Computed values

When orthorhombic Ba2F2PdS2 (#63) is calculated with r2SCAN+rVV10, the formation energy is -2.58 eV/atom.
When a (216)-oriented surface of orthorhombic lanthanum zirconium oxide (La2ZrO5) (#62) is calculated with r²SCAN, the surface energy is 0.96 J/m2.
When a (100)-oriented surface of triclinic lithium chromium molybdenum oxide (LiCr2Mo3O12) (#2) is calculated with the study of adsorption in HSE06 (starting from r2SCAN's structures), the adsorption energy of OH by HSE06 is 0.17 eV.
When HgSnAs2 (P-4m2) (face: (0 0 1)) is calculated with r2SCAN+rVV10, the share of the equilibrium shape on {001} is 42 %.
We ran r²SCAN on orthorhombic CsN20Si10Ta4W (#38) and found that its formation energy is -1.20 eV/atom.
We ran r²SCAN on a (001)-oriented surface of monoclinic IrOsP3Si (#6) and found that its surface energy is 1.77 J/m2.
We ran HSE on tetragonal strontium titanium nitride (SrTiN2) (#129) and found that its theoretical band gap is 1.96 eV. As measured, it has a band gap of 1.63 eV (polycrystal, optical absorption edge).
When monoclinic lanthanum carbide (LaC4) (#12) is calculated with r2SCAN+rVV10, the density is 4.91 g/cm³, the cohesive energy is 7.25 eV/atom and the states at Fermi level is 0.263 per eV per atom.
When monoclinic CdGaLiMgO4 (#10) is calculated with HSE, the theoretical band gap is 3.82 eV.
We ran r²SCAN on tetragonal tantalum tungsten silicide (Ta4WSi3) (#140) and found that its density is 13.33 g/cm³, its energy above competing phases is 17 meV/atom, its cohesive energy is 7.29 eV/atom and its states at Fermi level is 0.60 per eV per atom.
We ran r²SCAN on tetragonal dysprosium ruthenium germanide (DyRu2Ge2) (#139) and found that its formation energy is -0.71 eV/atom.
We ran r²SCAN on rhombohedral lutetium orthoaluminate (#161) and found that its volume is 10.0 Å³/atom.
We ran r2SCAN+rVV10 on tetragonal HgLi2SiTe4 (#121) (face: (0 0 1)) (remark: with most of the surface rearranged) and found that its share of the equilibrium shape on {001} is 24 %.
When tetragonal hafnium tantalum germanide (Hf2TaGe2) (#127) is calculated with r²SCAN, the density is 12.70 g/cm³, the energy above competing phases is -7 meV/atom, the cohesive energy is 6.39 eV/atom and the states at Fermi level is 0.33 per eV per atom.
We ran r2SCAN+rVV10 on triclinic potassium indium aluminum sulfide (K7In7Al2S16) (#1) and found that its shear modulus is 12 GPa and its Young's modulus is 33 GPa.
We ran r2SCAN+rVV10 on Si2O3Se (C2) and found that its theoretical least direct gap is 4.45 eV.